Q: What does PBE0 give for spinel CoCr2O4?
A: The spin contribution to the Co magnetic moment is 2.50 μ_B and the spin contribution to the Cr magnetic moment is 2.46 μ_B.

Q: What does r²SCANh give for B2 CoAl?
A: The spin contribution to the Co magnetic moment is 1.11 μ_B.

Q: What does vdW-DF-cx give for cubic CoSe2?
A: The spin contribution to the Co magnetic moment is 0.00 μ_B.

Q: What does MS2 give for hcp Co?
A: The spin contribution to the Co magnetic moment is 0.79 μ_B.
Measurements on it find an ordered moment of 1.71 μB (powder, for Co).